cubic potassium bismuthide in No. 225, +2% [110] uniaxial strain, lateral dimensions fixed; DFT-PBEsol; E_strained − E_unstrained 1.217 meV atom⁻¹; uniaxial stress (tension positive) 0.512 GPa
Ga₃PAs₂ in No. 156, P3m1 ordering, 33% unlike pairs; GFN1-xTB (tight binding); energy relative to the P3m1 ordering with 17% unlike pairs -3.123 meV atom⁻¹
rhombohedral tungsten disulfide, +1% [0001] uniaxial strain; DFT (LDA); cell volume per atom 17.3 A^3/atom [experimental value: unstrained WS2 (R3m): volume 17.74 Å³/atom (diffraction)]
ordered GaTe₀.₂₅Se₀.₂₅S₀.₅ in No. 156; r2SCAN+D3(BJ); harmonic mean of the directional hole effective masses 0.270 m_e